DFT results

compound & space group & system & method & remark & result & observed \\
\hline
ZrCo3Ga2 & P-3m1 & - & DFT (r2SCAN) & - & net magnetic moment 0.0 μB/atom & - \\
CsKCoH3 & #147 & - & DFT (r2SCAN) & the magnetic order is undecided & largest atomic moment 1.65 μB; magnetisation 0.01 T; size of the spin polarisation at Fermi level 62 %; lead of parallel spins over the best other order -1 meV per magnetic atom & - \\
La3Zr5Ta2 & #6 & - & DFT (r2SCAN) & - & energy above competing phases 40 meV/atom; states at Fermi level 0.90 per eV per atom & - \\
Ti3S4F & #12 & - & r2SCAN+rVV10 & - & largest atomic moment 0.20 μB; magnetisation 0.05 T; size of the spin polarisation at Fermi level 49 %; lead of parallel spins over the best other order 7 meV per magnetic atom & - \\
TmFePd6 & #123 & (112) surface plane & DFT (r2SCAN) & - & surface energy 1.6 J/m2 & - \\
Mo9Si & #2 & - & DFT (r2SCAN) & - & energy above competing phases 73 meV/atom; cohesive energy 5.59 eV/atom; states at Fermi level 0.52 per eV per atom & - \\
MgGa2C2 & #143 & - & DFT (r2SCAN) & - & formation energy -0.1 eV/atom & - \\
Mn2ZnAs2 & #137 & - & DFT (r2SCAN) & - & energy above competing phases 5 meV/atom & - \\
NiPd3Cu2 & #164 & - & DFT (PBEsol) & the magnetic order is undecided & net magnetic moment 0.2 μB/atom & - \\
Y2BiNiO6 & #2 & - & r2SCAN+U+rVV10 & - & volume 13 Å³/atom & - \\
Hf8CrB18 & #166 & - & DFT (r2SCAN) & - & density 10.58 g/cm³; energy above competing phases 32 meV/atom; cohesive energy 7.10 eV/atom; states at Fermi level 0.18 per eV per atom & - \\
NaAg5In2Ge2O10 & #12 & - & DFT (r2SCAN) & - & volume 13 Å³/atom & - \\
alpha-B2O3 & P3121 & - & r2SCAN+rVV10 & - & formation energy -2.6 eV/atom & formation enthalpy = -1272.8 kJ/mol (α (hexagonal), single crystal) \\
PtIn2 & Fm-3m & - & DFT (r2SCAN) & - & shear modulus 31 GPa; Young's modulus 86 GPa & - \\
Li3O & #148 & - & DFT (r2SCAN) & - & calculated band gap 0.0 eV & - \\
YCuO3 & #185 & - & DFT (r2SCAN) & - & volume 12 Å³/atom & - \\
KMnO4 & #62 & - & DFT (r2SCAN) & - & volume 16 Å³/atom & volume = 16.20 Å³/atom (diffraction) \\
Y4FeAs4O & #107 & - & r2SCAN+rVV10 & - & largest atomic moment 2.91 μB; magnetisation 0.00 T; size of the spin polarisation at Fermi level 11 %; lead of parallel spins over the best other order -308 meV per magnetic atom & - \\
Cs2Au2Sn & #139 & - & DFT (r2SCAN) & - & density 6.76 g/cm³; energy above competing phases 99 meV/atom; cohesive energy 2.60 eV/atom; states at Fermi level 0.36 per eV per atom & - \\
RbAuCl3 & #139 & - & HSEsol & - & net magnetic moment 0.0 μB/atom & - \\
B5O3N3 & #40 & (011) surface plane & DFT (r2SCAN) & may be polar & surface energy 1.5 J/m2 & - \\
Au3HSe2O8 & #2 & - & DFT (r2SCAN) & - & net magnetic moment 0.0 μB/atom & - \\
HgMnS2 & #12 & - & DFT (r2SCAN) & - & net magnetic moment 0.0 μB/atom & - \\
GaMoSbSe5 & P-1 & no spin & r2SCAN+rVV10 & - & calculated least direct gap 1.10 eV & - \\